DFT results

CdMnSSe (R3m), (11-20) surface, 3.8 Å film by DFT-LDA (remark: not the ground state; doubtful: it includes the strain energy of another functional's geometry) => surface formation energy 0.5 J/m²
TiNiSi2(100) (Pmn21), film 3.8 angstroms in thickness by DFT (PBE) => mean nearest-neighbor separation 2.379 Å, height difference between the highest and lowest nuclei in the film 2.293 Å, shortest interatomic contact 2.292 Å
ordered Hf2TiSi0.5Ge0.5O8 (P-4m2) by PW91 => computed widest band gap in the vicinity of the Fermi level 3.829 eV, computed energy gap between occupied and unoccupied states 3.829 eV
GaAlS3(100) (C2/m), film 7.6 angstroms in thickness by revPBE => electron affinity χ 5.2 eV
SbNbS4 (P-6m2), W_Nb, W doping level: 25% by PBE+D3(BJ) => cell parameter a 3.397 Å, lattice constant c 12.08 Å, ⟨d_NN⟩ (dopant site, 6-fold coordination) 2.444 Å, atomic volume change ΔΩ/Ω_0 -0.573 %
InAl2NP2(11-20) (P3m1), film 5.6 angstroms in thickness by DFT (PBE) => VBM depth below vacuum 5.1 eV
In2AlGaAsSb3 (Amm2) by LAK => enthalpy of formation -0.3 eV/atom
Na2PdC2 (P-3m1), (0001) biaxial strain ε_∥ = -2%, ordered-cell indexing by DFT (PBEsol) => computed widest band gap in the vicinity of the Fermi level 0.725 eV, computed energy gap between occupied and unoccupied states 0.725 eV [experiment: unstrained Na2PdC2 (P-3m1): smallest direct gap 2.09 eV (powder, diffuse reflectance)]